Simulation summary

tetragonal CrAl₃ in No. 139 by HSE06 → volume 15 Å³ per atom
tetragonal CFN in No. 107, under 4 GPa by r2SCAN → computed band gap 6.4 eV
triclinic C₁₈H₁₀Cl₂O₂S₂ in No. 2 by r2SCANh → computed band gap 2.0 eV [measured: optical gap 2.08 eV (295 K, optical spectroscopy)]
trigonal Pu₂O₃ in No. 164, under uniaxial strain of +1.2% in the [11-20] direction by HSE06 → net moment 2.0 μB per atom
trigonal TiSn₃S₇Te in No. 156 by rev-vdW-DF2 → volume 23 Å³ per atom
LiSc4Ru2 in R-3m by PBEsol → energy of formation -0.3 eV per atom
orthorhombic KLiSeO₄ in No. 44, atomic ordering with Imm2 symmetry by r2SCAN (remark: doubtful: a missing or small moment may come from starting with too little spin, or none) → density of states within about 0.4 eV of the Fermi level 0.290 states/eV per atom, energy relative to the F-43m order 252.0 meV/atom
triclinic NaAgI₆ in No. 2, ε_biax = +1.5% in the (001) plane by LDA → computed band gap 0.4 eV
Na2SnMoN4 in I-4 by PBEsol → shear modulus (Hill average) 32.59 GPa, Young's modulus (Hill average) 84.54 GPa, elastic constant C11 115.0 GPa, elastic constant C12 38.17 GPa, elastic constant C13 58.47 GPa
CoNi8 in I4/mmm by HSE06 (remark: doubtful: it includes the strain energy of another functional's geometry) → energy of formation -0.1 eV per atom
hexagonal BaIr₂In₉ in No. 191 by r2SCAN → lattice constant a 8.927 Å, lattice constant c 4.327 Å, density 8.648 g/cm³, mean distance to the nearest neighbour 2.852 Å [measured: a = 8.855, c = 4.27 Å (293 K, diffraction)]
rhombohedral ordered Hg₀.₅Zn₀.₅Se₀.₅Te₀.₅ in No. 160 by Stillinger-Weber (force field) → shear modulus (Hill average) 20.70 GPa, Young's modulus (Hill average) 54.98 GPa, elastic constant C11 79.53 GPa, elastic constant C12 38.67 GPa, elastic constant C13 38.27 GPa, elastic constant C33 91.98 GPa
trigonal ordered WS₀.₅SeTe₀.₅ in No. 156, ε_biax = +0.8% in the (0001) plane by r2SCAN+D3(BJ) → energy relative to the unstrained cell 1.907 meV/atom, mean in-plane stress, positive in tension 1.842 GPa
orthorhombic YLuAu₆ in No. 25, under uniaxial strain of +1.5% in the [001] direction by r2SCAN → density of states within about 0.2 eV of the Fermi level 0.309 states/eV per atom, energy relative to the unstrained cell 1.507 meV/atom, uniaxial stress, positive in tension 1.557 GPa
orthorhombic CoNi₄Ag₃ in No. 65 by PBEsol+DMFT → largest lasting moment of a d shell in the paramagnet 1.662 μB, largest instantaneous moment of a d shell 1.870 μB
CH2ClI in Pna21 by PBEsol+D3(BJ) → hole mass (harmonic mean over directions) 2.979 m_e
tetragonal Sr₃AsClBr₂ in No. 123, ε_biax = +0.5% in the (001) plane by HSE06 → mean electron mass 0.41 electron masses
tetragonal Fe₇Pt₂Co₅ in No. 123, under 3 GPa by SevenNet-0 (machine-learned potential) → volume 12 Å³ per atom
cubic PdTe in No. 225 by optB88-vdW → energy of formation -0.2 eV per atom [measured: PdTe (kotulskite, P63/mmc): formation enthalpy -37.7 kJ/mol (298.15 K)]
orthorhombic Ca₂CoCuN₂ in No. 47 by HSE06 → net moment 0.0 μB per atom
monoclinic B₄N₂PSb in No. 8, ε_biax = -2% in the (100) plane by r2SCAN+rVV10 (remark: doubtful) → energy relative to the unstrained cell 11.43 meV/atom
BaCuTeO6 in P-31c by PBEsol → energy of formation -1.4 eV per atom
hexagonal BaPt₃Cu₂ in No. 191, under uniaxial strain of +2.4% in the [0001] direction by HSE06 → computed band gap 0.0 eV
hexagonal ordered Ti₂Sn₀.₅Si₀.₅N in No. 187 by BEEF-vdW → volume 13 Å³ per atom
monoclinic C₆H₉BrN₂Se₂ in No. 15 by optB88-vdW (remark: doubtful: it includes the strain energy of another functional's geometry) → energy of formation 0.0 eV per atom
orthorhombic CaLaAuSSe₂ in No. 63, under 6 GPa by HSE06 → computed band gap 2.0 eV
Ni2PdAgIn2 in Amm2 by BEEF-vdW → computed band gap 0.0 eV
cubic CoNi₇ in No. 225, ε_biax = -1% in the (001) plane by LDA → net moment 0.7 μB per atom
rhombohedral Sc₂Ni₃Cu₃ in No. 155 by MACE-MPA-0 (machine-learned potential) → bulk modulus 119 GPa
Au4Pb in I4/m by PBEsol → volume 19 Å³ per atom
monoclinic HfSn₃S₄Se₂Te₂ in No. 8, ε_biax = -1.6% in the (001) plane by r2SCAN+D3(BJ) → volume 26 Å³ per atom
rhombohedral ZnHfO₃ in No. 148, constrained to the ZnTiO₃ lattice by PBEsol → shear modulus (Hill average) 61.70 GPa, Young's modulus (Hill average) 172.4 GPa, elastic constant C11 407.8 GPa, elastic constant C12 300.4 GPa, elastic constant C13 211.7 GPa